Computed values

With r2SCAN, we obtain for alpha-MnAs a compression modulus of 69 GPa. As measured, MnAs (P63/mmc) has a bulk modulus of 28.8 GPa (single crystal, Reuss value from compliances measured by Dörfler and Bärner).

With r2SCAN, we obtain for monoclinic Ti2Y2O7 [P2_1] a compression modulus of 172 GPa. In experiments on Ti2Y2O7 (Fd-3m), the bulk modulus is 170.7 GPa (single crystal, resonant ultrasound spectroscopy).

Calculations on hexagonal HgNaP [P6_3/mmc] with r2SCAN yield a compression modulus of 38 GPa.

With r2SCAN+U, we obtain for SrAcFePaO6 [Pc] a compression modulus of 123 GPa.

With r2SCAN, we obtain for hexagonal ZnNi5 [P6_3/mcm] a compression modulus of 196 GPa.

With r2SCAN, we obtain for cubic PtPdCo6 [Fm-3m] a compression modulus of 205 GPa.

Calculations on tetragonal SrN2 [I4/mmm] with r2SCAN yield a compression modulus of 75 GPa. Experiment gives SrN2 (I4/mmm) a bulk modulus of 78 GPa (298 K, synchrotron powder XRD in a diamond-anvil cell).

With r2SCAN+U, we obtain for trigonal TiMg3O4 [P-3m1] a compression modulus of 165 GPa.